First-principles data

formula, symmetry, system, method, result, observed
La2CoRuO6, P21/c, -, r2SCAN, maximum site-projected spin moment 2.580 μ_B, -
NaAgFeO2, Cmc21, -, r2SCAN, maximum site-projected spin moment 3.630 μ_B, -
Fe2Mg2OF6, No. 227, -, PBE+U, maximum site-projected spin moment 3.780 μ_B, -
Ga2Co21C6, No. 225, -, PBE, maximum site-projected spin moment 1.640 μ_B, -
cubic CrKRb2F6, -, -, PBEsol, maximum site-projected spin moment 2.695 μ_B, -
wurtzite MnO, -, opposite spins on successive (11-20) layers, PBEsol, maximum site-projected spin moment 4.018 μ_B; total energy relative to the ferromagnetically initialized calculation -417.6 meV per Mn atom, "MnO (Fm-3m): ordered moment = 5 μB (for Mn, neutron diffraction)"
BaSrLaRuO6, R3, -, WC, maximum site-projected spin moment 1.982 μ_B, -
CoCl2, -, "2D sheet, εxx = +1.5%, other strain components zero, x ∥ shortest lattice vector", PW91, "maximum site-projected spin moment 2.517 μ_B; energy relative to the unstrained structure 0.874 meV per atom; σ2D (uniaxial, tensile positive) 0.530 N/m", -
Pd9Cr2Hf, No. 139, -, PBE, maximum site-projected spin moment 3.120 μ_B, -
Au4Ni2Eu, No. 15, -, PBE+U, maximum site-projected spin moment 6.690 μ_B, -
FeRbCl3, No. 194, ε_biax = -1% in the (0001) plane, HSEsol, maximum site-projected spin moment 3.635 μ_B, "unstrained FeRbCl3 (P63/mmc): ordered moment = 2 μB (for Fe, 1.6 K, neutron powder diffraction)"
Mn2CaSb2, No. 164, -, PBEsol, maximum site-projected spin moment 3.538 μ_B, "ordered moment = 3.4 μB (for Mn, neutron diffraction)"